Within rev-vdW-DF2, PdWS3Se (P3m1) (at 3 GPa) is found to have a cell length a of 3.347 Å, a cell parameter along the c axis of 11.10 Å, a ρ of 7.176 g cm⁻³, a nearest-neighbor distance averaged over all atoms of 2.422 Å, a distance from tungsten to the closest atom in its first coordination shell of 2.439 Å and a maximum first-shell W–neighbour separation r_max of 2.441 Å.

lead titanium oxide (Pm3̄m) (under 20 GPa) was studied in GGA-PBE, where its cell length a equals 3.844 Å, its ρ equals 8.857 g cm⁻³, its nearest-neighbor distance averaged over all atoms equals 2.081 Å and its average nearest-neighbor distance at the 6-coordinate Ti site equals 1.922 Å. As measured, PbTiO3 (P4mm) at ambient pressure has a density of 7.9 g/cm³ (single crystal). As measured, PbTiO3 (cubic perovskite, Pm-3m) at ambient pressure has a = 3.96 Å.

Within GGA-PBE, SnZrCs₄I₁₂ (R3̄m) is found to have a cell length a of 8.517 Å, a cell parameter along the c axis of 41.59 Å, a ρ of 4.318 g cm⁻³, a nearest-neighbor distance averaged over all atoms of 3.196 Å, a distance from tin to the closest atom in its first coordination shell of 2.910 Å and a maximum first-shell Sn–neighbour separation r_max of 2.910 Å.

orthorhombic perovskite potassium niobium oxide was studied in GGA-PBE, where its cell length a equals 3.983 Å, its cell parameter along the b axis equals 5.789 Å, its cell parameter along the c axis equals 5.824 Å, its ρ equals 4.451 g cm⁻³ and its nearest-neighbor distance averaged over all atoms equals 2.076 Å. Experimentally, it has a = 3.971, b = 5.697, c = 5.72 Å (diffraction, on the paper's own axes) and a density of 4.64 g/cm³ (298 K).

Within r²SCAN, Ba3SrNb2O9 (P63/mmc) (-2.25% biaxial strain in the (0001) plane) is found to have a cell length a of 5.886 Å, a cell parameter along the c axis of 16.21 Å, a ρ of 5.662 g cm⁻³, a nearest-neighbor distance averaged over all atoms of 2.149 Å, a distance from strontium to the closest atom in its first coordination shell of 2.427 Å and a maximum first-shell Sr–neighbour separation r_max of 2.427 Å. Measurements on unstrained Ba3SrNb2O9 (P63/mmc) find a = 6.064, c = 15.38 Å (diffraction).

FePtErGe₂ (P2₁/m) was studied in GGA-PBE, where its cell length a equals 3.908 Å, its cell parameter along the b axis equals 3.909 Å, its cell parameter along the c axis equals 11.42 Å and its β (conventional cell) equals 90.40 degrees.

Within r²SCAN, Ag3Bi2SbSe6 (P-3m1) is found to have a cell length a of 4.147 Å, a cell parameter along the c axis of 19.70 Å, a ρ of 7.567 g cm⁻³, a nearest-neighbor distance averaged over all atoms of 2.884 Å, a distance from antimony to the closest atom in its first coordination shell of 2.907 Å and a maximum first-shell Sb–neighbour separation r_max of 2.907 Å.

Within GGA-PBEsol, Zn₂MnLa (P4/mmm) (ε_biax = -1.5% in the (001) plane) is found to have a cell length a of 3.160 Å, a cell parameter along the c axis of 7.251 Å, a ρ of 7.447 g cm⁻³, a nearest-neighbor distance averaged over all atoms of 2.742 Å, a distance from zinc to the closest atom in its first coordination shell of 2.603 Å and a maximum first-shell Zn–neighbour separation r_max of 2.672 Å.

Nb₅TaN₆ (Cm) (ε_biax = -1.5% in the (001) plane) was studied in GGA-PBE, where its cell length a equals 12.10 Å, its cell parameter along the b axis equals 2.936 Å, its cell parameter along the c axis equals 7.646 Å, its ρ equals 9.609 g cm⁻³, its nearest-neighbor distance averaged over all atoms equals 2.182 Å and its distance from tantalum to the closest atom in its first coordination shell equals 2.170 Å.

ThAu2 (P6/mmm) was studied in r²SCAN, where its cell length a equals 4.776 Å, its cell parameter along the c axis equals 3.451 Å, its ρ equals 15.24 g cm⁻³, its nearest-neighbor distance averaged over all atoms equals 2.923 Å, its distance from gold to the closest atom in its first coordination shell equals 2.758 Å and its maximum first-shell Au–neighbour separation r_max equals 2.758 Å. In the lab, ThAu2 (P6/mmm) shows a = 4.74, c = 3.402 Å (AlB2 type).

Within GGA-PBE, zirconium mononitride (P6₃/mmc) (ε_biax = -1.5% in the (0001) plane) is found to have a cell length a of 3.146 Å, a cell parameter along the c axis of 5.536 Å, a ρ of 7.365 g cm⁻³, a nearest-neighbor distance averaged over all atoms of 2.284 Å, a distance from nitrogen to the closest atom in its first coordination shell of 2.284 Å and a maximum first-shell N–neighbour separation r_max of 2.284 Å. Experiment gives unstrained ZrN (fcc, Fm-3m) a density of 7.09 g/cm³.

Within GGA-PBE, NiPtGeSi (P2₁/m) (ε_biax = -0.75% in the (100) plane) is found to have a cell length a of 5.528 Å, a cell parameter along the b axis of 3.525 Å, a cell parameter along the c axis of 5.950 Å, a ρ of 10.15 g cm⁻³, a nearest-neighbor distance averaged over all atoms of 2.358 Å and a distance from silicon to the closest atom in its first coordination shell of 2.279 Å.

Within GGA-PBEsol, double perovskite MoFeCa₂O₆ (ε_biax = +3% in the (010) plane) (remark: doubtful) is found to have a cell length a of 5.452 Å, a cell parameter along the b axis of 5.214 Å, a cell parameter along the c axis of 9.453 Å, a ρ of 4.946 g cm⁻³, a nearest-neighbor distance averaged over all atoms of 2.021 Å and a distance from oxygen to the closest atom in its first coordination shell of 1.913 Å. Experiment gives MoFeCa2O6 (P21/c) b = 5.522 Å (295 K, powder diffraction, on the paper's own axes).

thortveitite-type manganous pyrophosphate (under 3 GPa) was studied in r²SCAN, where its cell length a equals 6.575 Å, its cell parameter along the b axis equals 8.492 Å, its cell parameter along the c axis equals 4.507 Å, its ρ equals 3.836 g cm⁻³, its nearest-neighbor distance averaged over all atoms equals 1.629 Å and its average nearest-neighbor distance at the 6-coordinate Mn site equals 2.174 Å. Experiment gives Mn2P2O7 (C2/m) a = 6.62, b = 8.578, c = 4.538 Å (powder, 296 K, X-ray diffraction, on the paper's own axes). Experiment gives Mn2P2O7 (C2/m) at ambient pressure a density of 3.707 g/cm³.

Al₆Re (Cmcm) (+2.4% strain applied along the [100] axis) was studied in GGA-PBE, where its cell length a equals 7.812 Å, its cell parameter along the b axis equals 6.601 Å, its cell parameter along the c axis equals 9.028 Å, its ρ equals 4.966 g cm⁻³, its nearest-neighbor distance averaged over all atoms equals 2.587 Å and its distance from rhenium to the closest atom in its first coordination shell equals 2.535 Å. Measurements on unstrained Al6Re (Cmcm) find a density of 5.1 g/cm³ (X-ray).

Pd₄Y₃ (R3̄) (under 4 GPa) was studied in GGA-PBE, where its cell length a equals 13.08 Å, its cell parameter along the c axis equals 5.701 Å, its ρ equals 8.169 g cm⁻³, its nearest-neighbor distance averaged over all atoms equals 2.843 Å, its distance from yttrium to the closest atom in its first coordination shell equals 2.842 Å and its maximum first-shell Y–neighbour separation r_max equals 3.425 Å.